{"compound": "Ga2Zr", "space_group": "Fd-3m", "method": "DFT-r2SCAN", "mass density [g/cm3]": 7.52, "cohesive energy Ec [eV/atom]": 4.34, "DOS at EF [per eV per atom]": 0.13}
{"compound": "magnesium nickel hydride", "space_group": "I-42m", "lab value": "Mg2NiH4 (C2/m): volume 9.81 Å³/atom (diffraction)", "method": "DFT-r2SCAN", "volume [Å3/atom]": 10}
{"compound": "Ga4Ti5", "space_group": "P63/mcm", "method": "DFT-r2SCAN", "formation energy [eV/atom]": -0.5}
{"compound": "Ga3Zr5", "space_group": "P63/mcm", "method": "r²SCAN, for the best-conducting or the mean polarisation", "remark": "above a zero of ε1 at 0.53 eV that is too damped to count", "lowest plasmon energy for the most conductive or the average polarisation [eV]": 16.20}
{"compound": "BaO4Sm2", "space_group": "Pnma", "method": "DFT-r2SCAN", "formation energy [eV/atom]": -3.5}
{"compound": "In3TaF6", "space_group": "P-1", "method": "DFT-r2SCAN", "volume [Å3/atom]": 19}
{"compound": "In2Pd2Sr", "space_group": "I4/mmm", "system": "wavelength: 633, thickness: 10", "method": "PBEsol, for the best-conducting or the mean polarisation", "lowest plasmon energy for the most conductive or the average polarisation [eV]": 10.06}
{"compound": "O8SiZr3", "space_group": "I-42m", "method": "DFT-r2SCAN", "maximum thickness-extensional electromechanical coupling k_t² [%]": 11.6, "maximum longitudinal piezoelectric stress coefficient [C/m²]": 2.62, "maximum effective transverse piezoelectric coefficient e31,f [C/m²]": 9.93, "maximum energy harvesting figure of merit e31,f²/ε [GPa]": 161.3, "piezoelectric d coefficient for hydrostatic loading [pC/N]": 0.0, "maximum thickness-shear electromechanical coupling coefficient k² [%]": 85.3}
{"compound": "KLi2Sb", "space_group": "Pmmn", "method": "DFT-HSE06", "calculated smallest direct gap [eV]": 1.54}
{"compound": "C4Hf3Nb", "space_group": "Pm-3m", "method": "DFT-PBEsol", "logarithmic average phonon frequency ω_log [meV]": 34.7, "London penetration depth λL in the clean limit [nm]": 46, "ξ0 (clean limit) [nm]": 1482, "twice the first moment of the Eliashberg function α²F(ω) [meV²]": 932}
{"compound": "BCoV", "space_group": "Pnma", "method": "DFT-r2SCAN", "formation energy [eV/atom]": -0.5}
{"compound": "ZrRh2P2", "space_group": "P-3m1", "method": "DFT-r2SCAN", "formation energy [eV/atom]": -1.1}
{"compound": "magnesium indium selenide", "space_group": "Fd-3m", "method": "DFT-r2SCAN", "lowest direct bandgap of the r²SCAN bands used as model input [eV]": 1.55}
{"compound": "beta-uranium disilicide", "method": "r²SCAN, from the optical spectrum", "free-carrier plasma energy [eV]": 3.87}
{"compound": "φ-AgIn2", "space_group": "I4/mcm", "method": "DFT-r2SCAN", "intraband plasma energy at the r2SCAN level [eV]": 8.18, "r2SCAN resistivity of a square wire of width 8 nm at 300 K [μΩ·cm]": 24.9, "Ziman resistivity ρe-ph at T = 77 K (r²SCAN) [μΩ·cm]": 3.01, "r2SCAN phonon-limited TCR at 300 K [% per K]": 0.339, "Drude relaxation time at 300 K (r2SCAN) [fs]": 5.6, "electrical resistivity anisotropy ratio (max/min)": 1.12}
{"compound": "As4Ga2Sr3", "space_group": "C2/c", "method": "DFT-r2SCAN", "net magnetic moment μ [Bohr magnetons per atom]": 0.0}
{"compound": "CaPdTl", "space_group": "P-62m", "method": "PET-OMAD, Reuss's bound at 300 K, on a structure that the potential relaxed and DFT didn't", "MLIP-predicted bulk modulus (Reuss average) at 300 K [GPa]": 66.8}
{"compound": "6H-lead iodide", "lab value": "PbI2 (P-3m1): refractive index 2.7", "method": "r²SCAN, of the electrons alone", "birefringence": 0.313, "optical refractive index": 2.371}
{"compound": "F4K3Na", "space_group": "Pm-3m", "method": "DFT-HSE06", "calculated smallest direct gap [eV]": 7.86}
{"compound": "CoO6Sr2Ta", "space_group": "Fm-3m", "system": "temperature: 300", "method": "r²SCAN+U", "lattice thermal conductivity along the most conductive direction at 300 K (BTE, r2SCAN) [W/(m·K)]": 7.42, "lattice contribution to the thermal conductivity along the least conducting axis at 300 K, calculated by solving the BTE with the r²SCAN functional [W/(m·K)]": 7.42, "ratio of largest to smallest principal lattice thermal conductivity at 300 K from the phonon Boltzmann equation at the r²SCAN level": 1.00, "isotope-pure κph at T = 300 K, averaged over directions (BTE, r2SCAN) [W/(m·K)]": 7.44, "mean fractional phonon linewidth ⟨Γ/ω⟩ at T = 300 K from r²SCAN [%]": 1.9, "cutoff MFP giving half of the total lattice thermal conductivity at 300 K by the BTE with the r2SCAN meta-GGA [nm]": 6.8}
{"compound": "platinum dioxide", "space_group": "R-3m", "method": "r²SCAN+rVV10", "volume [Å3/atom]": 12}
{"compound": "LaNiO2", "space_group": "P4/mmm", "system": "double counting: following, kelvin: 600", "method": "PBEsol+DMFT at 600 K", "percentage of magnetic-ion-derived states at the poorer edge of the DMFT gap Eg, reported as 0 if Eg is zero or set by a wide band [%]": 0.0}
{"compound": "AlAsSe2Zn2", "space_group": "P3m1", "method": "r²SCAN+rVV10", "calculated smallest direct gap [eV]": 1.89}
{"compound": "AgCl12Li2Pr3", "space_group": "P-6", "system": "temperature: 300", "method": "PET-OMat, anharmonic (SCPH), on a structure that the potential relaxed and DFT didn't", "static ω_min in the supercell (SCPH, ML potential, T = 300 K) [cm⁻¹]": -20, "lowest static phonon frequency among unit-cell-doubling modes at 300 K from SCPH using a machine-learning interatomic potential [cm⁻¹]": -19, "static frequency of the lowest-lying zone-centre optic mode, provided it is polar, at 300 K by SCPH with a machine-learning interatomic potential [cm⁻¹]": -20, "SCPH anharmonicity parameter σ at T = 300 K with quantum nuclear motion, using a machine-learning interatomic potential": 0.42, "degree of anharmonicity σ at 300 K from SCPH with a machine-learning interatomic potential, neglecting zero-point vibrations": 0.42}